Simulation summary

Crystal, Symmetry, Case, Functional, Remark, Calculated VBM–CBM gap [eV], expt.
Mg₄Se₃Te, Cm, -1% uniaxial strain along [010], DFT (LDA), -, 1.9, -
NiPtAg₂O₄, P2/m, +1.5% uniaxial strain along [010], DFT-HSE06, -, 1.9, -
CdAl₂GeN₄, I-42m, on the lattice of ZnAl2GeN4, DFT-HSE06, -, 3.9, -
Pd2AgZn, Fm-3m, -, DFT-HSE06, -, 0.0, -
In₂AlN₃, P3m1, -3% biaxial strain in the (0001) plane, DFT (LDA), -, 0.3, -
Ba₂SrAs₂, P-3m1, -, N12, -, 0.2, -
TiCr2, Fd-3m, +2.25% shear strain between [001] and [110], WC, -, 0.0, -
CuAl4InO8, R3m, on the lattice of CuAl4GaO8, AM05, -, 0.6, -
KAg₂, Imma, on the lattice of KIn2, DFT-HSE06, -, 0.0, -
Cd₂ZnHgTe₄, Pm, -, sX-LDA, -, 0.9, -
Cu2GaAlOSe3, P1, on the lattice of Cu2InAlOSe3, r2SCANh, -, 1.4, -
NaLi₃Zr₂Se₆, C2, -, GW (G0W0@r2SCAN), -, 2.1, -
SiGe, Amm2, +1.5% shear strain between [100] and [001], DFT-HSE06, -, 0.9, "Si0.5Ge0.5 (alloy, amorphous): optical gap 1.45 eV (film, hydrogenated a-Si,Ge:H, about 50 at.% Ge, glow discharge, Tauc plot)"
alpha-tin monoxide, P4/nmm, -, HSEsol, -, 0.3, "band gap 0.7 eV (indirect, optical absorption)"
V₃Mo₂, R-3m, at 6 GPa, DFT-HSE06, -, 0.0, -
GeAs₂Te₄, R-3m, -3.6% uniaxial strain along [1-100], r2SCAN+rVV10+SOC, doubtful: the gap is so narrow that the bands may be crossed or inverted, 0.1, -
ZnSnBi₂, I-42d, "+1.5% uniaxial strain along [001], other dimensions held", HISS, -, 0.0, -
sodium metaborate (NaBO₂), Cmc2₁, +3% uniaxial strain along [010], DD-RSH-CAM, -, 9.5, -
SrSnO3, Imma, +1.5% shear strain between [010] and [100], vdW-DF-cx, -, 1.5, "unstrained SrSnO3 (Pnma): band gap 3.9 eV (powder, 295 K, UV-Vis-NIR reflectance)"
TiPtS₂Se₂, C2/m, -, DFT (LDA), -, 0.0, -
InAl₇N₅As₂P, Pm, -, evGW0@r2SCAN, -, 1.0, -
BiSbNb₂O₈, I-4, -, DFT-HSE06, -, 3.2, -
Ti₂SnS₂Se₄, P3m1, -, DFT (LDA), -, 0.0, -
LaAuIn₅, P4/mmm, -, HISS+SOC, -, 0.0, -
Y2Se3, C2/c, -, GW (G0W0@r2SCAN), -, 2.5, -
La2O2Te, P-3m1, -, PBEsol+SOC, -, 0.9, -
ζ′-Au₅Sn, -, -, vdW-DF-cx, -, 0.0, "band gap 0 eV (a metal, no gap)"
dimanganese nitride (Mn₂N), P6₃/mmc, "+3.6% biaxial strain in the (0001) plane, other dimensions held", DFT-HSE06, -, 0.0, -
YCu₃Ga₂, Cmmm, on the lattice of YCu3Al2, DFT-HSE06, -, 0.0, -
Na3WO3F3, R3, "+2.4% uniaxial strain along [0001], other dimensions held", DD-PBE0, -, 8.6, -
SrCaPt₂Zn, Imm2, -, DFT (LDA), -, 0.0, -
MgHgZn2Se4, I-42m, -, DFT-PBEsol, -, 0.9, -